tetragonal NaBiTe₂ [I4₁/amd, tetragonal]
functional: MACE-MPA-0 (machine-learned potential)
formation energy from the elements: -0.52 eV/atom

Na2Li2CrO4 [Cmcm]
functional: PBE+U
formation energy from the elements: -2.02 eV/atom

Pb2CoZnO4 [P4/mmm]
functional: PBE
computed energy band gap: 0.00 eV

Pt2Si [P-62m], -1.2% biaxial strain in the (0001) plane
functional: PBEsol
unit cell dimension a: 6.413 Å
unit cell dimension c: 3.615 Å
mass density: 16.18 g/cm^3
mean nearest-neighbor separation: 2.407 Å
shortest Pt–neighbor distance in the first coordination shell: 2.356 Å
maximum distance from Pt to its first-shell neighbors: 2.847 Å
experiment: unstrained Pt2Si (β, Fe2P type, P-62m): a = 6.436, c = 3.569 Å, density = 16.271 g/cm³ (X-ray density)

B2 MgSc, ε = +2% along [110], all other strain components zero
functional: r2SCAN
mean nearest-neighbor separation: 3.116 Å
shortest Sc–neighbor distance in the first coordination shell: 3.116 Å
maximum distance from Sc to its first-shell neighbors: 3.158 Å

LiNiO2 [Imma]
functional: PBE
formation energy from the elements: -1.25 eV/atom
experiment: LiNiO2 (R-3m): formation enthalpy = -593.2 kJ/mol (powder, 298 K, high-temperature oxide melt drop solution calorimetry)

orthorhombic SiGe [Imm2, orthorhombic]
functional: PBE
V/N: 22.0 Å³/atom

cubic Rb₄VS₄ [P-43m, cubic], (110) in-plane biaxial strain of +2%
functional: MACE-MPA-0 (machine-learned potential)
strain energy: 1.201 meV per atom
avg. in-plane stress (+ = tension): 0.297 GPa

rhombohedral Mn₂Pt₂GaBi [R3m, rhombohedral], ferromagnetically ordered
functional: PBEsol
V/N: 19.0 Å³/atom

rhombohedral Li₂SnWO₆ [R3, rhombohedral]
functional: optB88-vdW
remark: doubtful: it includes the strain energy of another functional's geometry
formation energy from the elements: -2.27 eV/atom

GeSe, sheet, +1.5% biaxial strain in its plane
functional: HSE06
computed energy band gap: 1.67 eV

tetragonal HfNbSn₂O₈ [P-4m2, tetragonal]
functional: PBE
mass density: 7.573 g/cm^3
mean nearest-neighbor separation: 2.047 Å
unit cell dimension a: 3.591 Å
unit cell dimension c: 10.83 Å
mean distance d_avg of the 4 nearest atoms from the Sn site: 2.079 Å

trigonal SnSiGe₂ [P3m1, trigonal], (0001) in-plane biaxial strain of -0.75%
functional: PET-OMat-S (machine-learned potential)
V/N: 25.5 Å³/atom

hexagonal PbBPF₁₀ [P-62m, hexagonal]
functional: PBE
mass density: 3.930 g/cm^3
mean nearest-neighbor separation: 1.620 Å
unit cell dimension a: 10.30 Å
unit cell dimension c: 6.060 Å
mean distance d_avg of the 9 nearest atoms from the Pb site: 2.642 Å

orthorhombic HfTa₂TiSi₄ [Pmmm, orthorhombic], under 5 GPa pressure
functional: PBEsol
maximum distance from Ta to its first-shell neighbors: 2.977 Å
relative volume change: -2.908 %

demicheleite-(Cl) (BiSCl), +2% [010] uniaxial strain
functional: PET-MAD-S 1.6+D3(BJ) (machine-learned potential)
V/N: 25.9 Å³/atom
experiment: unstrained BiSCl (Pnma): volume = 25.33 Å³/atom (diffraction)

cubic SnSiO₄ [F-43m, cubic]
functional: rigid-ion Morse (force field)
vL (polycrystal): 7.048 km s⁻¹
transverse acoustic velocity vT in polycrystalline form: 3.004 km s⁻¹
elastic Debye temperature θD: 357.9 K

hexagonal SiO₂ [P6₅22, hexagonal]
functional: non-SCC DFTB (tight binding)
V/N: 17.2 Å³/atom
experiment: SiO2 (P3221): volume = 12.58 Å³/atom (298 K, diffraction)

monoclinic Hf₃S₄Se₂ [Cm, monoclinic], (010) in-plane biaxial strain of +0.5%
functional: PBE+D3(BJ)
hole effective mass mh* harmonically averaged over directions: 0.302 m₀
strain energy: 0.259 meV per atom
avg. in-plane stress (+ = tension): 0.460 GPa

monoclinic Sn₄S₂SeTe [Pm, monoclinic]
functional: rev-vdW-DF2
formation energy from the elements: -0.46 eV/atom

tetragonal HfZrN₂ [P4/mmm, tetragonal], -1.5% [110] uniaxial strain
functional: r2SCAN
density of states within about 0.2 eV of the Fermi energy: 0.307 states/eV per atom
average Fermi velocity: 10.16 10⁵ m/s

K2Ag2SeTe [P4mm], +1.6% uniaxial strain along [001]
functional: PBEsol
computed energy band gap: 0.46 eV

cubic K₃MoBr₆ [Fm-3m, cubic]
functional: PBE
V/N: 37.1 Å³/atom

tetragonal CoPt₃Si₄ [I4mm, tetragonal]
functional: MACE-MPA-0 (machine-learned potential)
remark: without LO-TO splitting
top zone-centre optical mode: 365 1/cm